DFT (LDA) predicts that Mo2S3Se (R3m) (remark: doubtful: it includes the strain energy of another functional's geometry) has a formation energy per atom of -1.03 eV atom⁻¹.

PET-MAD-S 1.6 (machine-learned potential) predicts that KZn2F5 (Immm) has a volume of 11.9 Å³ per atom.

PBEsol+DMFT gives HfZr2CrC4 (C2/m) a calculated band gap E_g of 0.00 eV.

PET-OMat-S (machine-learned potential) predicts that Nb₂Ti₃N₅ (niobium titanium nitride) (P6̄m2) has a compression modulus of 275 GPa.

DFT-HSE06 gives Mo₂STe₃ (Pm) a DOS within ~0.2 eV of E_F of 0.140 states/eV per atom.

PET-OMat-S (machine-learned potential) gives KCo₂Se₂ (potassium cobalt selenide) (I4/mmm) a volume of 20.2 Å³ per atom.

DFT-HSE06 gives RuCu intermetallic (Pm3̄m) (remark: doubtful: it includes the strain energy of another functional's geometry) a formation energy per atom of 0.59 eV atom⁻¹.

r2SCAN+D3(BJ) predicts that Al₃AsP₂ (P3m1) has a CBM effective mass of 0.32 m0.

r2SCAN+D3(BJ) predicts that ClGeH₃ (Cmc2₁) ((001)-plane biaxial strain: -1%) has a strain energy of 0.137 meV/atom and an average of the two in-plane principal stresses (tension taken as positive) of -0.146 GPa.

DFT (LDA) predicts that TaRu2Co (Pmm2) (remark: doubtful: it includes the strain energy of another functional's geometry) has a formation energy per atom of -0.20 eV atom⁻¹.

RS-DDH+SOC predicts that AuK₃Na₂O₂Te (P4̄m2) ((001)-plane biaxial strain: -1%) has a calculated lowest direct band-gap energy E_dir of 3.799 eV.

DFT (LDA) gives TlSe-type GaInSe₂ (+2.4% [110] uniaxial strain, lateral dimensions fixed) a strain energy of 2.191 meV/atom and a longitudinal stress in uniaxial tension (+) or compression (−) of 1.175 GPa.

DFT (LDA) predicts that TaWNb₂S₈ (tantalum tungsten niobium sulfide) (P3m1) (remark: doubtful: it includes the strain energy of another functional's geometry) has a formation energy per atom of -1.14 eV atom⁻¹.

DFT-r2SCAN predicts that W₅Co intermetallic (Cmmm) (-2.25% axial strain in the [100] direction) has a magnetic moment per atom of 0.36 Bohr magnetons per atom.

OFR2 predicts that Ba₂ZrPdO₆ (barium zirconium palladium oxide) (Fm3̄m) (remark: doubtful) has a harmonic average of the effective mass of holes over crystal directions of 2.541 m0.

DFT-PBEsol gives Co₅Si₃ (cobalt silicide) (Cmmm) a formation energy per atom of -0.58 eV atom⁻¹.

optB86b-vdW gives Ti3VCrN5 (R3m) a magnetic moment per atom of 0.20 Bohr magnetons per atom.

DFT-HSE06 gives BaBi₄Ca₄S₂Sr₃ (Amm2) a calculated lowest direct band-gap energy E_dir of 1.246 eV.

DFT-r2SCAN gives NbWAu8 (P4/m) (remark: doubtful: two programs disagree under PBEsol) a refractive index at 589 nm of 3.537, a refractive index at 193 nm of 1.227 and an Im(ñ) at 193 nm of 2.142.

evGW@r2SCAN predicts that SrAuO₂ (strontium gold oxide) (C2/m) (-1.5% [010] uniaxial strain, lateral dimensions fixed) has a calculated lowest direct band-gap energy E_dir of 3.913 eV.

MACE-MPA-0 (machine-learned potential) predicts that CaMg2Hf9C3 (P-3m1) has a compression modulus of 131 GPa.

optB88-vdW predicts that FeMnPt₄Ni₄ intermetallic (P4mm) (remark: not the ground state) has a DOS within ~0.2 eV of E_F of 1.284 states/eV per atom, a degree of spin polarisation around E_F of -33.31 % and a largest atomic spin magnetic moment of 3.600 μ_B.

r2SCAN+D3(BJ) gives C₁₄H₁₄Cl₂N₂OZn (P1̄) (P = 1 GPa) a d_max from O to its first coordination shell of 1.438 Å and a volume strain ε_V of -6.624 %.

DFT-PBEsol gives Al₄BaCaSe₄Te₄ (C222) (+0.75% axial strain in the [010] direction) a harmonic average of the effective mass of holes over crystal directions of 0.600 m0, a strain energy of 0.187 meV/atom and a longitudinal stress in uniaxial tension (+) or compression (−) of 0.274 GPa.

DFT-PBEsol predicts that Co₂NiSn intermetallic (P4/mmm) (keeping the Pd₂NiSn lattice) has a lowest zone-centre optic mode frequency (negative when imaginary) of -44.13 cm-1.

DFT (LDA) gives bismuthinite (Bi2S3) (Pnma) (+1.5% biaxial strain in the (100) plane) a CBM effective mass of 0.40 m0. When Bi2S3 (Pnma) is measured, the electron mass is 0.76 m_e (polycrystal, 3.4e+19 carriers per cm³, 295 K).

WC gives ZrAgZn intermetallic (P6̄2m) a DOS within ~0.2 eV of E_F of 0.825 states/eV per atom.

SevenNet-0 (machine-learned potential) predicts that Sr2CuO3 (Immm) (+1.5% biaxial strain in the (100) plane) has a strain energy of 4.665 meV/atom and an average of the two in-plane principal stresses (tension taken as positive) of 3.259 GPa.

PBEsol+DMFT gives Cr₃FeCo₄ intermetallic (I4/mmm) ((001)-plane biaxial strain: +1.5%) a calculated band gap E_g of 0.00 eV.

PET-MAD-S 1.6 (machine-learned potential) gives Ge₃Si₄Sn (Amm2) (P = 4 GPa) a volume of 21.7 Å³ per atom.

DFT-r2SCAN gives Cs3SO4F (I4/mcm) a Voigt–Reuss–Hill shear modulus of 13.61 GPa, an aggregate Young's modulus Y (VRH) of 35.18 GPa, a second-order elastic constant C11 of 40.37 GPa, a second-order elastic constant C12 of 19.65 GPa and a second-order elastic constant C13 of 21.21 GPa.

MACE-MPA-0 (machine-learned potential) predicts that FeCoPtNi intermetallic (Pmmm) has a lowest zone-centre optic mode frequency (negative when imaginary) of 134.5 cm-1.